DFT results

r²SCAN+D3(BJ)-ATM run on ordered NaBeAs₀.₂₅P₀.₇₅ [I4mm, no. 107] finished: directional harmonic mean hole mass ⟨1/mh*⟩⁻¹ = 0.366 m_0, max. Γ phonon freq. (computed cell) = 595.3 cm^-1, energy of mixing ΔE_mix (reference states: NaBeP and NaBeAs, both in space group P4/nmm) = 1.800 meV/atom
r²SCAN run on CdAs2 [I4122] finished: K0 = 45 GPa
r²SCAN run on gallium aluminum phosphide (Ga₅AlP₆) [P3m1, no. 156] finished: static dielectric constant κ = 11.1
HSE run on hafnium titanium zirconium nitride (HfTi₄ZrN₆) [P4/mmm, no. 123] (remark: doubtful: it includes the strain energy of another functional's geometry) finished: enthalpy of formation = -1.78 eV per atom
HISS run on intermetallic TaIrNiAl [R3m, no. 160] finished: calculated VBM–CBM gap = 0.00 eV
r²SCAN+D3(BJ) run on BaInCu2 [R3m] finished: enthalpy of formation = -0.13 eV per atom
TPSSh run on lanthanum aluminum telluride (LaAlTe₂) [P1, no. 1] finished: calculated VBM–CBM gap = 0.81 eV
r²SCAN+SOC run on intermetallic BaPdLiGa [R3m, no. 160] finished: mean density of states in a window of roughly ±0.2 eV centred on EF = 0.716 states/eV per atom, ⟨vF⟩ = 3.564 10⁵ m/s
PBEsol+DMFT run on ordered Ti₀.₅Zr₀.₅Zn [P4/mmm, no. 123], on the lattice of ScZrZn2 finished: max. long-lived d moment (PM state) = 0.249 μ_B, largest instantaneous d-electron local moment = 1.767 μ_B, mass enhancement m*/m = 1.190
HSE12s run on intermetallic MnCo₂Al [Fm3̄m, no. 225], +1.6% biaxial strain in the (001) plane, other dimensions held finished: mean density of states in a window of roughly ±0.2 eV centred on EF = 0.257 states/eV per atom, spin polarization ratio near the Fermi energy = -7.08 %, largest atomic spin magnetic moment = 4.315 μ_B
r²SCAN run on ordered Pb₂SnSTe₀.₅Se₁.₅ [C2, no. 5] (remark: doubtful) finished: conduction-band effective mass = 0.14 m_0
PET-OMat-S (machine-learned potential) run on intermetallic RhPt₂Sn [P4/mmm, no. 123], -2.4% uniaxial strain along [110] finished: V/N = 16.1 Å^3/atom
r²SCAN run on ordered Cd₀.₅Zn₀.₅Te [P4̄m2, no. 115] (remark: without LO-TO splitting) finished: top zone-centre optical mode = 181 cm^-1
HSE run on Sr2IrCuC [P4/mmm] (remark: doubtful: it includes the strain energy of another functional's geometry) finished: enthalpy of formation = -0.13 eV per atom
r²SCAN run on BaAl₂Se₂Te₂ [Cccm, no. 66], +2% uniaxial strain along [100], other dimensions held finished: static dielectric constant κ = 9.7
HSE run on scandium indium selenide (ScInSe₂) [P6₃/mmc, no. 194], +2% biaxial strain in the (0001) plane finished: calculated VBM–CBM gap = 0.57 eV
PET-MAD-S 1.6 (machine-learned potential) run on intermetallic Ti₃WAl₂ [P3̄m1, no. 164] finished: enthalpy of formation = -0.33 eV per atom
GGA-PBEsol run on CuHg₂GaTe₃S [Cm, no. 8], +2.4% biaxial strain in the (001) plane finished: V/N = 28.4 Å^3/atom
r²SCAN run on wurtzite BAs [P63mc] finished: max. Γ phonon freq. (computed cell) = 709.9 cm^-1
MACE-MPA-0 (machine-learned potential) run on SnPb₃S₂Se₂ [Cm, no. 8] finished: enthalpy of formation = -0.52 eV per atom
PET-OMAD-S (machine-learned potential) run on LaMo₂Ge₂C [P4/mmm, no. 123] finished: Voigt–Reuss–Hill shear modulus = 78.09 GPa, polycrystalline Young's modulus (Hill) = 198.1 GPa, stiffness matrix element C11 = 324.1 GPa, stiffness matrix element C12 = 74.62 GPa, stiffness matrix element C13 = 76.28 GPa, stiffness matrix element C33 = 205.9 GPa
BLYP run on intermetallic W₂Co [Cmmm, no. 65] (remark: doubtful: it includes the strain energy of another functional's geometry) finished: enthalpy of formation = 0.21 eV per atom
HSE12s run on corundum-type V2O3 [R-3c] (remark: doubtful) finished: calculated VBM–CBM gap = 2.18 eV; vs measured: V2O3 (phase not stated): band gap = 0.66 eV (low-temperature insulating phase)
GGA-PBEsol run on Cs₂HgClBr₃ [Immm, no. 71] finished: lowest ω_opt(Γ) (< 0 if imaginary) = 29.06 cm^-1, average high-frequency dielectric constant = 3.800, directionally averaged long-wavelength refractive index = 1.950
RPA@r²SCAN run on WN [Fm-3m] (remark: doubtful: it includes the strain energy of another functional's geometry) finished: enthalpy of formation = 0.30 eV per atom; vs measured: WN (phase not stated): formation enthalpy = -24 kJ/mol
PBEsol on HSE06 bands with spin–orbit coupling run on ordered Rb₀.₅K₀.₅CaAs [P4mm, no. 99] finished: orientation-averaged electron mobility at 300 K = 108.7 cm2/V·s, basal-plane electron mobility at 300 K = 113.2 cm2/V·s, 300 K electron mobility along the crystallographic c-axis = 99.64 cm2/V·s
SevenNet-0 (machine-learned potential) run on scandium calcium tin oxide (Sc₂CaSnO₆) [R3, no. 146] finished: enthalpy of formation = -2.91 eV per atom
r²SCAN run on VMoSi₂C₄ [P3m1, no. 156], at 4 GPa finished: V/N = 11.1 Å^3/atom
r²SCAN run on magnesium oxide (MgO) [R3m, no. 160] (remark: without LO-TO splitting) finished: top zone-centre optical mode = 673 cm^-1; vs measured: MgO (rocksalt, Fm-3m): highest zone-centre phonon = 396 cm⁻¹ (single crystal, 300 K, infrared spectroscopic ellipsometry)
GGA-PBEsol run on intermetallic TaGa₂ [P4/mmm, no. 123] finished: enthalpy of formation = -0.03 eV per atom
GGA-PBEsol run on ordered Hg₀.₂Zn₀.₈Te [R3m, no. 160], -1.5% uniaxial strain along [1-100] (remark: without LO-TO splitting) finished: top zone-centre optical mode = 196 cm^-1
PET-OMat-S+D3(BJ) (machine-learned potential) run on Na₂CdSiSe₄ [I4̄, no. 82] (remark: doubtful: it relaxed to a cell whose proportions differ from the given one's by over 8%; without LO-TO splitting) finished: top zone-centre optical mode = 415 cm^-1